Computed values

DFT (LDA) run on cubic YNiSb (space group F-43m) finished: atomic volume = 20.0 Å3/atom [lab value: volume = 20.96 Å³/atom (diffraction)]
DFT-HSE06 run on tetragonal Li2BaCrO4 (space group I-42m), ↑↑↓↓ spin order finished: theoretical band gap Eg = 3.60 eV
MACE-MPA-0 (machine-learned potential) run on LiZrPtGa (space group F-43m) (remark: without LO-TO splitting) finished: highest Γ-point phonon frequency = 411 cm-1
DFT-HSE06 run on orthorhombic lithium aluminum selenide (space group Fdd2) finished: median of the optical transition energies = 7.327 eV